Computed values

| Compound | Symmetry | System | Method | Remark | Result | observed |
|---|---|---|---|---|---|---|
| MoPt3 | R-3m | - | r2SCAN | - | density of states within about 0.2 eV of the Fermi level 0.812 states/eV per atom; mean Fermi velocity 5.288 10⁵ m/s; shear modulus (Hill average) 82.94 GPa; Young's modulus (Hill average) 225.7 GPa; elastic constant C11 407.4 GPa; elastic constant C12 250.7 GPa | - |
| BaSbO3 | C2/m | - | HSE06 | - | formation energy -2.07 eV/atom | - |
| TiSn3S2Se4Te2 | P3m1 | - | r2SCAN+D3(BJ) | - | density of states within about 0.4 eV of the Fermi level 0.366 states/eV per atom | - |
| Bi1 P4 Sb3 Te4 | #1 | - | rVV10 | - | bulk modulus 19 GPa | - |
| Al5Ga3P6Sb2 | Cm | - | PET-OMAD-S (machine-learned potential) | - | shear modulus (Hill average) 36.09 GPa; Young's modulus (Hill average) 92.48 GPa; Poisson's ratio (Hill average) 0.281; Vickers hardness (empirical estimate) 5.450 GPa; longitudinal speed of sound in a polycrystal 5.726 km/s; transverse speed of sound in a polycrystal 3.159 km/s | - |
| TaNbCN | R-3m | - | LDA | doubtful: it includes the strain energy of another functional's geometry | formation energy -1.03 eV/atom | - |
| coesite (silica) | - | +1% (100) biaxial strain | HSE06 | - | onset of strong absorption (10 per μm) 9.321 eV; reflectance at 589 nm 4.567 %; refractive index at 589 nm 1.544; extinction coefficient at 589 nm 0.000; refractive index at 193 nm 1.644; extinction coefficient at 193 nm 0.000 | unstrained SiO2 (moganite, C2/c): refractive index 1.52 (at 589 nm, mean index) |
| Bi1 Ga1 Ir2 Nb2 | #122 | - | LDA | - | formation energy -0.34 eV/atom | - |
| Co6 Ta1 W1 | #107 | - | EAM (force field) | - | lowest optical phonon at the zone centre (negative if imaginary) 107.8 cm⁻¹ | - |
| Ag1 Br5 Cl1 Cs2 Ge1 | #107 | - | LAK | - | density of states within about 0.2 eV of the Fermi level 0.135 states/eV per atom | - |
| Ge2 Ni1 Si2 Ti3 | #25 | - | MACE-MPA-0 (machine-learned potential) | - | formation energy -0.40 eV/atom | - |
| Au1 Cu1 Pd4 Sn2 | #47 | -3% (001) biaxial strain | r2SCAN | - | density of states within about 0.2 eV of the Fermi level 0.490 states/eV per atom; energy relative to the unstrained cell 16.54 meV/atom; mean in-plane stress, positive in tension -5.980 GPa | - |
| Hg3 Mg3 Se4 Te2 | #156 | pressure: 1 GPa | r2SCAN | - | volume 29.4 Å³/atom | - |
| ThSi2-type yttrium disilicide | - | - | MS-B86bl | - | density of states within about 0.4 eV of the Fermi level 0.412 states/eV per atom | - |
| Ge3 V5 | #193 | uniaxial [1-100] strain of +1% | PBEsol+DMFT | - | largest lasting moment of a d shell in the paramagnet 0.650 μB; largest instantaneous moment of a d shell 2.043 μB; mass enhancement of the quasiparticles 1.569 | - |
| Cr4 Cu1 In1 Se8 | #216 | spin arrangement: tetrahedral | LDA | - | net magnetic moment 0.00 μB/atom | - |
| Ba2 Bi1 In1 O6 | #123 | ordering with P4/mmm symmetry, 67% of pairs unlike | PBE0-1/3 | - | computed band gap 1.73 eV | - |
| Ag2 Al6 Cu1 | #71 | - | r2SCAN | - | lattice constant a 4.152 Å; lattice constant b 6.042 Å; lattice constant c 12.56 Å; density 4.648 g/cm³; mean distance to the nearest neighbour 2.515 Å | - |
| orthorhombic palladium monogermanide | - | pressure: 5 GPa | PBEsol | - | volume 15.3 Å³/atom | PdGe (Pnma) at ambient pressure: volume 15.75 Å³/atom (diffraction) |
| Co6 Cu1 Pd1 | #25 | - | PET-OMat-S (machine-learned potential) | without LO-TO splitting | highest zone-center phonon frequency 294 cm-1 | - |
| BaGa2Al2O7 | R32 | - | HSE06 | doubtful | hole mass (harmonic mean over directions) 5.598 m_e | - |
| C1 Fe2 Sn1 W1 | #123 | lattice fixed to that of Fe2CrCSn | LAK | - | net magnetic moment 0.79 μB/atom | - |
| Ag2 Mg1 S4 Sn1 | #121 | - | PET-OMat-S (machine-learned potential) | - | lowest optical phonon at the zone centre (negative if imaginary) 40.61 cm⁻¹ | - |
| Ni5 Pt3 | #119 | lattice fixed to that of Pt3Pd5 | PBEsol+DMFT | - | largest lasting moment of a d shell in the paramagnet 0.623 μB; largest instantaneous moment of a d shell 1.081 μB; mass enhancement of the quasiparticles 2.672 | - |